Computed values

Task: estimate the r2SCAN+rVV10 result for CaZn2As2 (No. 164).
Answer: volume 20.5 Å³ per atom
In the lab, CaZn2As2 (P-3m1) shows a volume of 21.03 Å³/atom (diffraction).

Task: estimate the r²SCAN result for Ni3Ga7 (No. 229).
Answer: volume 14.6 Å³ per atom